Ca2CO4 (Pnma): calculated and measured properties

### Volume
| source | value | notes |
|---|---|---|
| HSE06 hybrid DFT | 10.49 Å³/atom | calculated |
| r2SCAN meta-GGA | 10.44 Å³/atom | calculated |
| measured | 9.22 Å³/atom | diffraction |